First-principles data

crystal, space group, case, functional, result, expt.
α-cristobalite SiO2, P41212, -, r²SCAN+rVV10, V/N 13.5 Å3/atom, "volume = 14.36 Å³/atom (301 K, diffraction)"
HfIrSi, Pnma, (101) surface, r2SCAN meta-GGA, work function φ 3.91 eV, -